Calculated properties

rhombohedral Al₂YLaO₆ (R32), uniaxial strain ∥ [0001]: +0.5% by HSE06@PBE → computed smallest direct gap 6.750 eV
monoclinic Ge₂SiN₄ (Cc), ε_biax = +1.5% in the (001) plane by PBE0@PBE → computed smallest direct gap 4.617 eV
Zn₂PCl, two-dimensional structure by PBE0@PBE → computed smallest direct gap 1.835 eV
monoclinic Pb₂SeTe (C2/m) by HSE06@PBE → computed smallest direct gap 1.251 eV; vs measured: PbSe0.5Te0.5 (alloy, Fm-3m): band gap = 0.3 eV (300 K, optical gap)
tetragonal Ti₂SnCaO₆ (P4mm) by hybrid DFT (HSE06) → computed smallest direct gap 3.670 eV
SnTiHf₂S₈, two-dimensional structure, in-plane uniaxial ε = +1.5%, ⊥ shortest lattice translation by DFT (PBE) → computed smallest direct gap 0.928 eV
tetragonal Pb₂AgCsI₆ (P4/mmm) by PBE0 → computed smallest direct gap 2.512 eV
monoclinic Al₄GaP₅ (Cm), ε_biax = +2% in the (001) plane by PBE0@PBE → computed smallest direct gap 3.179 eV
ferroelectric NaNO₂ by DFT (LDA) → computed smallest direct gap 2.434 eV; vs measured: optical gap = 3.22 eV (77 K, optical absorption onset)
orthorhombic HfSiO₄ (Cmmm) by GW (G0W0 from PBE) → computed smallest direct gap 3.763 eV
Ca2AlTaO6 (P4/mmm) by revTPSS → computed smallest direct gap 2.231 eV
cubic Al₄ZnMgO₈ (F-43m) by RPBE+D3 → computed smallest direct gap 4.412 eV
hexagonal BiRbTe₂ (P6₃/mmc) by HSEsol → computed smallest direct gap 1.831 eV
WMoO6 (Fm-3m), +2.4% biaxial strain in the (001) plane, other dimensions held by DFT (r2SCAN) → computed smallest direct gap 0.377 eV
S (P3221) by GW (G0W0 from PBE) → computed smallest direct gap 3.232 eV
La2WO6 (P212121), +1% uniaxial strain along [010] by DFT (r2SCAN) → computed smallest direct gap 3.751 eV
tetragonal TiBaO₃ by hybrid DFT (HSE06) → computed smallest direct gap 3.817 eV; vs measured: smallest direct gap = 3.13 eV (tetragonal, single crystal, 298 K, from k^2 extrapolation, optical absorption edge)
cubic perovskite ZrBaO₃, ε_biax = -3% in the (001) plane by GW (G0W0 from PBEsol) → computed smallest direct gap 4.896 eV; vs measured: unstrained ZrBaO3 (cubic perovskite, Pm-3m): smallest direct gap = 5.3 eV (Gamma-Gamma)
HfSnGe4Si2O16 (C2/m), +3% shear strain between [001] and [010] by HSE06@PBE → computed smallest direct gap 4.015 eV
rhombohedral Sc₂O₃ (R-3c), uniaxial strain ∥ [1-100]: -3% by HSE03 → computed smallest direct gap 5.928 eV; vs measured: unstrained Sc2O3 (Ia-3): band gap = 6.0 eV (approximate)
tetragonal Hf₅SiN₈ (I-4), at 2 GPa by DFT (PBE) → computed smallest direct gap 1.857 eV
CaSnO2 (P4mm) by HSEsol → computed smallest direct gap 2.572 eV
trigonal Mo₄SSe₇ (P3m1) by optB88-vdW → computed smallest direct gap 0.968 eV
Cd6S4SeTe (P3m1) by PBE0+D3(BJ) → computed smallest direct gap 1.229 eV
orthorhombic Cd₃SeTe₂ (Imm2), +1.5% (010) biaxial strain, out-of-plane dimension fixed by DFT (LDA) → computed smallest direct gap 0.199 eV
trigonal Hf₂S₃Se (P3m1) by HSEsol → computed smallest direct gap 2.164 eV
orthorhombic SnGeSi₂O₈ (Cmm2), uniaxial strain ∥ [100]: +3.6%, transverse dimensions constant by HSE06@PBE → computed smallest direct gap 3.942 eV
monoclinic Ta₂HfSrO₈ (Cm), ε_biax = +1.5% in the (001) plane by HSE06@PBE → computed smallest direct gap 5.283 eV
tetragonal Al₂AsSb (P-4m2), uniaxial strain ∥ [100]: -3% by GW (G0W0 from PBEsol) → computed smallest direct gap 1.079 eV
rhombohedral GaS (R3m) by PBE0@PBE → computed smallest direct gap 3.034 eV; vs measured: GaS (P63/mmc): smallest direct gap = 3.05 eV
trigonal Mo₂S₂SeTe (P3m1) by PBE0@PBE → computed smallest direct gap 1.776 eV
orthorhombic TiSiO₄ (Pnc2), ε_biax = -3% in the (001) plane by PBE0 → computed smallest direct gap 5.290 eV